Simulation summary

LDA predicts that Hf3ZrC4 in I4/mmm (remark: doubtful: it includes the strain energy of another functional's geometry) has a formation energy of -1.04 eV per atom.
AM05+SOC gives CaPdTe in P-6m2 (fixed SrPdTe cell) a near-Fermi-level density of states (DOS, window half-width ≈ 0.2 eV) of 0.257 states/eV per atom and an average Fermi velocity of 4.017 10⁵ m/s.
LDA gives LiYNiSi in F-43m (on the lattice of LiYPdSi) (remark: without LO-TO splitting) an ω_max(Γ) of 363 cm⁻¹.
HISS gives NbW4Mo in C2/m (+3% uniaxial strain along [010]) a near-Fermi-level density of states (DOS, window half-width ≈ 0.2 eV) of 0.254 states/eV per atom, an E_strained − E_unstrained of 14.15 meV/atom and a uniaxial normal stress (compression negative) of 9.948 GPa.
MACE-MPA-0 (machine-learned potential) predicts that TiMo3N4 in P-3m1 has a lowest optical-branch frequency at the BZ center (negative for an imaginary mode) of 107.1 cm⁻¹.
PET-MAD-S 1.6 (machine-learned potential) gives ordered In0.5Al0.5Sb in R3m a lowest optical-branch frequency at the BZ center (negative for an imaginary mode) of 31.57 cm⁻¹.
Stillinger-Weber (force field) predicts that ordered Cd0.5Zn0.5Se0.5Te0.5 in Pmm2 (biaxial ε∥ = +3%, (001) plane) has a cell volume per atom of 28.8 Å3/atom.
LDA predicts that BaTa2S6 in P-31m has a C44 of 9.86 GPa.
PBEsol predicts that Ba3BeN2O in P4/mmm has a direction-averaged hole mass mh (harmonic mean) of 0.821 m_0.
r²SCAN+SOC predicts that CsRbTlInTe2 in Pm has a formation energy of -0.75 eV per atom.
r²SCAN-L gives HfAl5 in Cmmm (uniaxial strain ∥ [001]: -1%) a computed E_gap of 0.00 eV.
r²SCANh gives PtB2O4 in C2/c a computed lowest direct band-gap energy E_dir of 0.526 eV.
PET-OMat-S (machine-learned potential) predicts that ScZr2Ge6 in P6/mmm has a cell volume per atom of 19.6 Å3/atom.
r²SCAN gives TiNbVW in F-43m (biaxial ε∥ = +1.5%, (001) plane) a cell volume per atom of 16.1 Å3/atom.
PBEsol predicts that ZrVW2N2 in Amm2 has a lowest optical-branch frequency at the BZ center (negative for an imaginary mode) of -58.84 cm⁻¹.
r²SCAN predicts that ordered Ga0.8Al0.2Sb0.8As0.2 in I-4m2 has a formation energy of -0.26 eV per atom.
r²SCAN predicts that CaSnSe2 in R-3m (remark: without LO-TO splitting) has an ω_max(Γ) of 205 cm⁻¹.
WC gives NbMo2W in P4/mmm a near-Fermi-level density of states (DOS, window half-width ≈ 0.4 eV) of 0.500 states/eV per atom and a maximum zone-centre phonon frequency ω_max of the modelled cell of 279.7 cm⁻¹.
HSE06 gives Cs2RbAgF4 in Immm (remark: doubtful: it includes the strain energy of another functional's geometry) a formation energy referenced to the Immm phases of Cs3AgF4 and Rb3AgF4 of 18.61 meV/atom.
r²SCAN gives MgPd2 in Fd-3m a cell volume per atom of 16.9 Å3/atom.
HSE06 gives KLaBaF6 in P-6 (fixed KLaPbF6 cell) a computed lowest direct band-gap energy E_dir of 9.214 eV.
optB88-vdW gives ordered AlP0.5As0.25Sb0.25 in Pmm2 (remark: doubtful: it includes the strain energy of another functional's geometry) a formation energy of -0.54 eV per atom.
PBEsol predicts that Mg3HgO4 in P3m1 (remark: without LO-TO splitting) has an ω_max(Γ) of 635 cm⁻¹.
r²SCAN gives MgCdZn4Te6 in Pmm2 a lowest optical-branch frequency at the BZ center (negative for an imaginary mode) of 30.18 cm⁻¹, an average κL at 300 K of 7.128 W/(m·K) and an average lattice thermal conductivity of the isotopically pure crystal at 300 K of 7.339 W/(m·K).
rev-vdW-DF2 gives CoAsS4 in C2/m a CBM effective mass of 2.97 m_0.
HSE06 gives ordered BaSe0.5Te0.5 in P4/mmm a computed E_gap of 2.50 eV.
r²SCANh predicts that TiClI3 in P63mc (external pressure of 1.5 GPa) has a computed lowest direct band-gap energy E_dir of 2.558 eV.
HSE06 gives GeBi4Te7 in P-3m1 (biaxial ε∥ = -3%, (0001) plane) a computed E_gap of 0.93 eV. Experiment gives unstrained GeBi4Te7 (layered, alternating Bi2Te3 quintuple and GeBi2Te4 septuple layers, PbBi4Te7 type, P-3m1) a band gap of 0.17 eV (single crystal, 23 K, ARPES).
HSE06 gives beta-Si3N4 in P63/m (+2% uniaxial strain along [0001], other dimensions held) a computed E_gap of 5.37 eV. In experiments on unstrained Si3N4 (amorphous), the band gap is 5.0 eV (approximate value).
AM05 gives Hf2BSe in R3m (fixed Hf2CSe cell) a near-Fermi-level density of states (DOS, window half-width ≈ 0.2 eV) of 0.419 states/eV per atom and an average Fermi velocity of 4.428 10⁵ m/s.
PBEsol+D3 predicts that ordered Sn0.25Ge0.75 in R3m (biaxial ε∥ = -0.5%, (0001) plane) has a near-Fermi-level density of states (DOS, window half-width ≈ 0.2 eV) of 0.063 states/eV per atom.
MACE-MPA-0 (machine-learned potential) predicts that CuZr3N in Pmmm has a formation energy of -0.65 eV per atom.